Formula	Space group	Case	Method	net magnetic moment μ [μB/atom]	lab value
NaMnAs (sodium manganese arsenide)	P4/nmm, no. 129	(110) plane strained biaxially by +2.4%, remaining dimensions unchanged	TASK	0.0	-
SrTi2HfO6	R32	at 3 GPa	GGA-PBE	0.1	-
CoZnTe2 (cobalt zinc telluride)	P-4m2, no. 115	(001) plane strained biaxially by +1.5%	r²SCAN	0.0	-
Ni-Mn-In compound Ni2MnIn	P4_2/mmc, no. 131	-	GGA-PBE	1.1	Ni2MnIn (Fm-3m): net moment 1.1 μB/atom
D019 SnFe3	P6_3/mmc, no. 194	(0001) plane strained biaxially by +1%	GGA-PBE	1.8	unstrained SnFe3 (P63/mmc): saturation moment per atom 1.7 μB (single crystal, 2 K, SQUID magnetometry)
Co2NiAl	I4/mmm	-	rSCAN	0.9	-
MgGdIr4	F-43m	-	WC	1.2	-
Co4Li3O4F3	I4/mmm, no. 139	-	LDA	0.8	-
FeCuBaYO5	P4mm, no. 99	-	GGA-PBEsol	0.5	-
Ti2CrN3	P-3m1	+4.5% uniaxial strain along [0001], other dimensions held	GGA-PBE	0.4	-
Ni	Fm-3m	-	optB86b-vdW	0.6	saturation moment per atom 0.6 μB (bulk)
L12 FeNi3	Pm-3m, no. 221	-	r²SCAN	1.3	saturation moment per atom 1.2 μB (Cu3Au type, 0 K, ordered state)
MnCo7	Cmm2	+1% uniaxial strain along [100]	r²SCAN	2.0	-
Al2MnO4 spinel	-	-	LDA+U	0.0	-
rutile VO2	P4_2/mnm, no. 136	alternating spin-up and spin-down (001) planes	WC	0.0	-
Mn3GaN	Pm-3m	+0.5% biaxial strain in the (001) plane	GGA-PBE	0.6	-